Na2SeO3 (P21/c): theory against experiment

Formation energy: measured: -958.6 kJ/mol, or -1.656 eV/atom (formation enthalpy, 298 K); -959 kJ/mol, or -1.66 eV/atom (formation enthalpy, 298 K); -959.62 kJ/mol, or -1.6576 eV/atom (formation enthalpy, single crystal, 298.15 K, solution calorimetry) | calculated: r²SCAN -1.573 eV/atom; r2SCAN+rVV10 -1.611 eV/atom
Volume: measured: 14.03 Å³/atom (293 K, diffraction) | calculated: r²SCAN 13.73 Å³/atom; r2SCAN+rVV10 13.38 Å³/atom
Density: measured: 3.4 g/cm³ (monoclinic) | calculated: r2SCAN+rVV10 3.58 g/cm³; r²SCAN 3.49 g/cm³